Calculated properties

spinel Sn$_3$N$_4$
functional: mBJ
calculated widest gap near the Fermi level: 1.109 eV
calculated gap between filled and empty levels: 1.109 eV
lab value: band gap 1.6 eV (powder, soft X-ray absorption and emission spectroscopy)

matlockite-type BaFCl
functional: B3LYP
calculated widest gap near the Fermi level: 7.261 eV
calculated gap between filled and empty levels: 7.261 eV

cubic SrTiO3 (Pm-3m), Bi substituting for Ti, 1 in 8
functional: DFT-PBEsol
calculated widest gap near the Fermi level: 0.750 eV
calculated gap between filled and empty levels: 0.000 eV
lab value: undoped SrTiO3 (Pm-3m): band gap 3.2 eV (298 K)

orthorhombic PbSnF$_4$ (C222$_1$), Sb dopant on a Sn site, 1-in-4 replacement
functional: hybrid DFT (HSE06)
calculated widest gap near the Fermi level: 3.286 eV
calculated gap between filled and empty levels: 0.000 eV
lab value: undoped PbSnF4 (fluorite, Fm-3m): band gap 3.5 eV (quenched to room temperature)

monoclinic TiSn$_3$S$_6$Se$_2$ (Cm), Cl dopant on a Se site (next to 2 Sn and 1 Ti), 1-in-4 replacement
functional: DFT-PBE
calculated widest gap near the Fermi level: 0.360 eV
calculated gap between filled and empty levels: 0.000 eV

lead-tin yellow type I (Pb$_2$SnO$_4$) (P4$_2$/mbc), Bi dopant on a Sn site, 1-in-4 replacement
functional: hybrid DFT (HSE06)
calculated widest gap near the Fermi level: 1.917 eV
calculated gap between filled and empty levels: 0.000 eV

rhombohedral Li$_2$HfMoO$_6$ (R3), W dopant on a Mo site, 1-in-4 replacement
functional: DFT (r2SCAN)
calculated widest gap near the Fermi level: 2.883 eV
calculated gap between filled and empty levels: 2.883 eV

Cu2GaAlO4 (P-3m1), Cd substituting for Ga, 1 in 4
functional: revPBE
calculated widest gap near the Fermi level: 1.352 eV
calculated gap between filled and empty levels: 0.000 eV
lab value: undoped CuAl0.5Ga0.5O2 (alloy, R-3m): band gap 2.84 eV (optical absorption)

trigonal Sc$_2$InN$_3$ (P$\bar{3}$m1)
functional: DFT (LDA)
calculated widest gap near the Fermi level: 0.698 eV
calculated gap between filled and empty levels: 0.698 eV

hexagonal WMoSe$_4$ (P$\bar{6}$m2)
functional: vdW-DF2
calculated widest gap near the Fermi level: 0.808 eV
calculated gap between filled and empty levels: 0.808 eV
lab value: Mo0.5W0.5Se2 (monolayer, P63/mmc): optical gap 1.57 eV (monolayer, 300 K, photoluminescence)

HgZnS2 (P3m1)
functional: PBE0@PBE
calculated widest gap near the Fermi level: 2.314 eV
calculated gap between filled and empty levels: 2.314 eV

monoclinic CdHgTe$_2$ (Cm)
functional: r²SCANh
calculated widest gap near the Fermi level: 0.791 eV
calculated gap between filled and empty levels: 0.791 eV

ZnAl$_2$O$_4$ spinel, neutral Zn-site vacancy, 28 atoms/cell
functional: DFT (LDA)
calculated widest gap near the Fermi level: 4.021 eV
calculated gap between filled and empty levels: 0.000 eV

trigonal SiGe (P$\bar{3}$m1), Pb dopant on a Ge site (next to 4 Si), 1-in-16 replacement
functional: PBE0@PBE
calculated widest gap near the Fermi level: 1.539 eV
calculated gap between filled and empty levels: 1.539 eV
lab value: Si0.5Ge0.5 (alloy, amorphous): optical gap 1.45 eV (film, hydrogenated a-Si,Ge:H, about 50 at.% Ge, glow discharge, Tauc plot)

trigonal ZrSe$_2$ (P$\bar{3}$m1), +0.75% biaxial strain in the (0001) plane
functional: DFT (r2SCAN)
calculated widest gap near the Fermi level: 0.359 eV
calculated gap between filled and empty levels: 0.359 eV
lab value: unstrained ZrSe2 (1T, P-3m1): band gap 1.1 eV

rhombohedral CdZnTe$_2$ (R3m), neutral Cd-on-Te antisite (next to 1 Cd and 3 Zn), 28 atoms/cell
functional: hybrid DFT (HSE06)
remark: doubtful: the k-mesh, or the interpolation on it, may be too coarse
calculated widest gap near the Fermi level: 0.857 eV
calculated gap between filled and empty levels: 0.757 eV
net spin moment of the cell: 2 μB
largest spin moment on one atom: 0.156 μB

rock-salt PbTe
functional: DFT (r2SCAN)
calculated widest gap near the Fermi level: 1.093 eV
calculated gap between filled and empty levels: 1.093 eV
lab value: band gap 0.19 eV (rock salt, 4 K, earlier experiment)

rhombohedral InGaSe$_2$ (R3m), Sb dopant on a Se site (next to 3 In), dopant: Sb, 12.5%
functional: hybrid DFT (HSE06)
calculated widest gap near the Fermi level: 0.802 eV
calculated gap between filled and empty levels: 0.000 eV

α-Ga2O3 (R-3c)
functional: HSE06@PBE
calculated widest gap near the Fermi level: 4.513 eV
calculated gap between filled and empty levels: 4.513 eV
lab value: band gap 5.1 eV (α, corundum)

half-Heusler ScNiSb (F-43m), Co substituting for Ni, 1 in 16
functional: AM05
calculated widest gap near the Fermi level: 0.276 eV
calculated gap between filled and empty levels: 0.000 eV
lab value: undoped ScNiSb (F-43m): band gap 0.38 eV (Arrhenius fit of resistivity)

monoclinic Sb$_4$Se$_3$Te$_3$ (Pm), Pb dopant on a Sb site (site 5 of 8), 1-in-16 replacement
functional: PBEsol+D3
calculated widest gap near the Fermi level: 0.436 eV
calculated gap between filled and empty levels: 0.000 eV
lab value: undoped Sb2Se1.5Te1.5 (alloy): optical gap 0.09 eV (optical properties)

GaAl3O6 (R-3)
functional: DFT-PBEsol
calculated widest gap near the Fermi level: 4.440 eV
calculated gap between filled and empty levels: 4.440 eV
lab value: GaAl3O6 (alloy, R-3c): band gap 7.88 eV (film, XPS energy-loss onset)

trigonal Ga$_3$PAs$_2$ (P3m1), Se dopant on an As site (site 1 of 4), 1-in-12 replacement
functional: DFT (LDA)
calculated widest gap near the Fermi level: 0.683 eV
calculated gap between filled and empty levels: 0.000 eV

monoclinic Sc$_4$InAlN$_6$ (Cm), neutral Sc-site vacancy (site 3 of 4), 36 atoms/cell
functional: DFT-PBEsol
calculated widest gap near the Fermi level: 1.118 eV
calculated gap between filled and empty levels: 0.000 eV